DFT results

Calculations on the (010) MgSb2 surface (No. 11) (10.1 Å thick film) with DFT-PBEsol yield a WF of 4.0 eV.

Calculations on the (11-20) hcp Pt surface (No. 194) (8.3 Å thick film) with revPBE yield a WF of 5.1 eV. In experiments on Pt (Fm-3m), the work function is 5.32 eV (Richardson plot, thermionic emission).

With DFT-PBE, we obtain for the (010) CoPtAl2 surface (No. 26) (15.5 Å thick film) a WF of 4.9 eV.

With DFT-PBEsol, we obtain for the (100) TiVO4 surface (No. 113) (4.6 Å thick film) a WF of 5.2 eV.

With DFT-PBEsol, we obtain for a sheet of Zr8S12Te3Se (remark: doubtful) a WF of 5.2 eV.

With revPBE, we obtain for the (100) Pt2InAs surface (No. 31) (7.4 Å thick film) a WF of 4.4 eV.

Calculations on a (001) film of NiSi (about 9 Å thick, with Pd for the outermost Ni) with DFT-PBEsol yield a WF of 4.7 eV.

Calculations on the (010) VW3Si8 surface (No. 71) (7.9 Å thick film) with r²SCAN+rVV10 yield a WF of 4.6 eV.

With DFT (LDA), we obtain for the (0001) surface of WSiGe (P3212) (6.7 Å film) a WF of 4.6 eV.

Calculations on a sheet of MoSTe (No. 186) (3-layer slab) with DFT-PBEsol yield a WF of 3.4 eV.

With DFT-PBEsol, we obtain for a (10-10) film of CuNiTe2 (~7 Å thick, outermost Te replaced by Se) a WF of 5.1 eV.

Calculations on the (100) surface of BaIn4 (I4/mmm) (4.9 Å film) with DFT (r2SCAN) yield a WF of 3.8 eV.

With DFT-PBEsol, we obtain for the (110) B2 CoAl surface (8.0 Å thick film) a WF of 5.0 eV.

With DFT-PBE, we obtain for the (0001) hcp Fe surface (No. 194) (5.8 Å thick film) (remark: doubtful) a WF of 5.1 eV. As measured, Fe (Im-3m) has a work function of 4.63 eV (approximate, surface-state dependent, photoelectric effect).

With DFT-PBE, we obtain for the (11-20) WCo surface (No. 187) (6.7 Å thick film) (remark: doubtful) a WF of 4.2 eV.

Calculations on the (010) surface of TiSi (Cmmm) (8.4 Å film) with DFT (r2SCAN) yield a WF of 3.5 eV.

Calculations on the (010) surface of TaW (Cmmm) (18.5 Å film) with DFT-PBE yield a WF of 4.7 eV.

With DFT-PBEsol, we obtain for the (010) CoFe surface (No. 65) (4.0 Å thick film) a WF of 5.0 eV.

Calculations on the (001) WMo2Si6 surface (No. 21) (19.7 Å thick film) with revPBE yield a WF of 4.3 eV.

With PBE+D3, we obtain for the (001) Au6Ag surface (No. 12) (19.1 Å thick film) a WF of 5.0 eV.

Calculations on a (0001) film of Li (~10 Å thick, outermost Li replaced by Ag) with DFT (r2SCAN) yield a WF of 3.9 eV.

With DFT (r2SCAN), we obtain for the (001) surface of fcc Ir (Fm-3m) (7.7 Å film) a WF of 5.7 eV. When it is measured, the work function is 5.67 eV (fcc, single crystal, (001) face).

Calculations on the (0001) hexagonal MoSi2 surface (6.6 Å thick film) with DFT-PBE yield a WF of 4.2 eV. When MoSi2 (I4/mmm) is measured, the work function is 4.73 eV.

With PBE+D3(BJ), we obtain for a sheet of ZrSnS2Se2 (No. 6) (2-layer slab) (remark: doubtful) a WF of 6.0 eV.

Calculations on the (11-20) NiAs-type NiTe surface (4.0 Å thick film) with DFT-PBE yield a WF of 4.1 eV.

Calculations on a (10-10) film of Zr (~11 Å thick, outermost Zr replaced by Nb) with DFT-PBE yield a WF of 3.6 eV.

With SCAN, we obtain for the (001) B20 RuSi surface (4.7 Å thick film) a WF of 4.6 eV.

Calculations on the (110) surface of Ag (Fm-3m) (13.2 Å film) with DFT-PBE yield a WF of 4.1 eV. As measured, the (110) surface of Ag (Fm-3m) has a work function of 4.14 eV (single crystal, (110) face, photoelectric threshold in UHV).

With DFT-PBEsol, we obtain for the (11-20) ZrWC2 surface (No. 187) (7.6 Å thick film) a WF of 3.5 eV.

Calculations on the (10-11) Au2In3Sn surface (No. 166) (8.0 Å thick film) with DFT (r2SCAN) yield a WF of 4.2 eV.

Calculations on the (010) ordered Ni2Ge0.5Si0.5 surface (No. 31) (15.0 Å thick film) with BLYP yield a WF of 4.1 eV.

With DFT (r2SCAN), we obtain for the (001) Pd4Se surface (No. 114) (5.6 Å thick film) a WF of 5.0 eV.